Computed values

| Crystal | Case | Functional | Remark | Result | experiment |
|---|---|---|---|---|---|
| CsCl-type YRh | - | DFT (r2SCAN) | doubtful | density of states within about 0.2 eV of the Fermi energy 0.329 states/eV per atom; average Fermi velocity 3.950 10⁵ m/s | - |
| zinc-blende cadmium selenide | at a pressure of 1.5 GPa | DFT (r2SCAN) | - | cell volume per atom 28 Å3/atom | CdSe (P63mc) at ambient pressure: volume 28.05 Å³/atom (diffraction) |